{"formula": "monoclinic AgNiTi2F11 (silver nickel titanium fluoride)", "sg": "C2/m, No. 12", "xc": "PBE+U", "volume [Å³/atom]": 14}
{"formula": "monoclinic InGaO3", "sg": "C2/m", "case": "+4.5% biaxial strain in the (010) plane", "xc": "GGA-PBEsol", "volume [Å³/atom]": 13, "observed": "unstrained InGaO3 (P63/mmc): volume = 11.42 Å³/atom (diffraction)"}